When Ca2MgSi2Se7 (P-421m) is calculated with r2SCAN meta-GGA, the average electron effective mass is 0.40 m₀.

When orthorhombic ScInN2 (Pmc21) is calculated with r2SCAN meta-GGA, the directionally averaged hole effective mass (harmonic mean) is 1.616 m₀, the Hill shear modulus is 47.45 GPa, the isotropic Young's modulus in the Voigt–Reuss–Hill (VRH) scheme is 128.0 GPa, the Poisson's ratio (Voigt–Reuss–Hill average) is 0.349 and the longitudinal wave speed c_L in a polycrystal is 6.281 km/s.

When BaSnBi2 (Cmcm) is calculated with MACE-MPA-0 (machine-learned potential) (remark: without LO-TO splitting), the highest Γ-point phonon frequency is 99 cm-1.

We ran DFT (PBEsol) on WCrS6 (P4/nmm) and found that its calculated density is 3.261 g/cm^3, its average nearest-neighbor distance ⟨d_NN⟩ is 2.155 Å, its lattice constant a is 6.124 Å, its c is 11.62 Å and its S-site bond distance averaged over the first neighbor shell is 2.214 Å.

When orthorhombic Mn2CrMgB4 (Pmmm) is calculated with DFT (PBEsol), the DOS within ~0.2 eV of E_F is 0.449 states/eV per atom, the Hill shear modulus is 152.1 GPa, the isotropic Young's modulus in the Voigt–Reuss–Hill (VRH) scheme is 362.9 GPa, the Poisson's ratio (Voigt–Reuss–Hill average) is 0.194, the longitudinal wave speed c_L in a polycrystal is 8.638 km/s and the polycrystalline transverse sound velocity is 5.325 km/s.

When hexagonal WMnP2 (P63/mmc) is calculated with PBEsol+SOC, the net magnetic moment μ is 0.38 Bohr magnetons per atom.

When tetragonal FeIrHfB2 (I-4m2) is calculated with MACE-MPA-0 (machine-learned potential), the elastic stiffness c44 is 121.0 GPa, the Poisson's ratio (Voigt–Reuss–Hill average) is 0.292, the longitudinal wave speed c_L in a polycrystal is 5.314 km/s, the polycrystalline transverse sound velocity is 2.883 km/s and the elastic Debye temperature θ_D is 427.3 K.

We ran DFT (PBEsol) on monoclinic Y3Li2NaS6 (C2/m) and found that its softest optical mode frequency at q = 0 (negative if unstable) is 90.41 cm-1.

When tetragonal Mo8Ti (I4/mmm) is calculated with EAM (force field), the volume is 15.8 Å^3/atom.

In the lab, La2Al2O6 (R-3c) shows a formation enthalpy of -3588 kJ/mol, or -3.7185 eV/atom (298 K). We ran DFT (PBEsol) on cubic AlLaO3 and found that its formation energy per atom is -3.41 eV atom⁻¹.

When tetragonal PtCrMo2N (P4/mmm) is calculated with TPSS, the DOS within ~0.2 eV of E_F is 0.752 states/eV per atom, the spin polarization P close to the Fermi level is -3.90 % and the largest on-site spin moment is 1.609 Bohr magnetons.

We ran GFN1-xTB (tight binding) on cubic CuPt7 (Fm-3m) (+1% isotropic strain within the (001) plane) and found that its E_strain is 1.537 meV/atom and its direction-averaged in-plane stress σ_ip (positive for tension) is 1.114 GPa.

When orthorhombic BiYLa2Te2 (Imm2) (uniaxial strain ∥ [001]: +2.4%, transverse dimensions constant) is calculated with r2SCAN+SOC, the theoretical E_gap is 0.00 eV.

When orthorhombic Hg8SeTe7 (Pmm2) (+2.4% biaxial strain in (001), no Poisson relaxation) is calculated with DFT (PBEsol), the E_strain is 10.21 meV/atom and the direction-averaged in-plane stress σ_ip (positive for tension) is 1.930 GPa.

When rhombohedral AgPtF6 (R-3) (at 4 GPa) is calculated with vdW-DF3-opt1, the volume is 12.4 Å^3/atom.

When orthorhombic Ni2KSb2P2 (Immm) is calculated with r2SCAN meta-GGA, the volume is 22.3 Å^3/atom.

When hexagonal NiSrO3 (+3% uniaxial strain parallel to [1-100]) is calculated with DFT (PBEsol), the E_strain is 4.888 meV/atom and the uniaxial tensile stress (negative in compression) is 4.351 GPa.

When rhombohedral NbTiVS6 (R3) is calculated with rev-vdW-DF2, the theoretical E_gap is 0.00 eV.

When orthorhombic C4H16Cl6N2Pt (Immm) (-2.4% uniaxial strain parallel to [100]) is calculated with evGW@r2SCAN, the theoretical minimum direct energy gap is 5.799 eV.

When Cu2NbVO6 (R3) (-4.5% uniaxial strain along [0001], other dimensions held) is calculated with WC (remark: doubtful), the directionally averaged hole effective mass (harmonic mean) is 2.567 m₀.

We ran r2SCAN meta-GGA on orthorhombic Al3Bi2P3S3 (Pmm2) and found that its formation energy per atom is -0.43 eV atom⁻¹.

When 2H delafossite CuYO2 (-4.5% isotropic strain within the (0001) plane) is calculated with r2SCANh, the theoretical minimum direct energy gap is 3.810 eV and the median optical excitation energy is 8.252 eV.

We ran r2SCAN meta-GGA on orthorhombic IrBaK2O5 (Immm) (+0.5% isotropic strain within the (001) plane) and found that its volume is 16.0 Å^3/atom.

As measured, unstrained MnCo2Al (Fm-3m) has a saturation moment per atom of 1 μB. When MnCo2Al (Fm-3m) (+1.6% biaxial strain in the (110) plane, other dimensions held) is calculated with v2-sregTM, the net magnetic moment μ is 1.00 Bohr magnetons per atom.

We ran r2SCAN meta-GGA on tetragonal ZrCa2S2Se2 (I4/mmm) (at 2 GPa) (remark: doubtful: the gap is so narrow that the bands may be crossed or inverted) and found that its theoretical minimum direct energy gap is 0.394 eV.

We ran DFT-LDA on orthorhombic Li2RbBrCl2 (Immm) and found that its average electron effective mass is 0.38 m₀.

When hexagonal RuMoSi (P-6m2) (in the MoRuGe lattice) is calculated with r2SCAN meta-GGA, the B_0 is 218 GPa.

When orthorhombic BiSnAu2 (Pmmn) is calculated with DFT (PBEsol) (remark: doubtful: the average over energy may be far from the value at the Fermi level itself, and can even change the other way), the DOS within ~0.2 eV of E_F is 0.425 states/eV per atom.

In experiments on Y2C (R-3m), the volume is 22.71 Å³/atom (diffraction). When Y2C electride is calculated with r2SCAN meta-GGA, the volume is 23.2 Å^3/atom.

We ran GW (G0W0@HSE06) on K2PtC6N6 (P-31m) and found that its theoretical minimum direct energy gap is 9.759 eV.

In the lab, AlCo2Ta (Fm-3m) shows a saturation moment per atom of 0.375 μB. When cubic AlCo2Ta (Fm-3m) is calculated with BLYP (remark: doubtful: the smearing may have much effect on the result), the net magnetic moment μ is 0.50 Bohr magnetons per atom.

We ran PBEsol+DMFT on trigonal Mn3Si2Te6 (P-31c) (at 3 GPa) (remark: not the ground state) and found that its largest lasting magnetic moment of any d shell in the paramagnetic regime is 3.628 Bohr magnetons and its largest instantaneous d-electron local moment is 3.757 Bohr magnetons.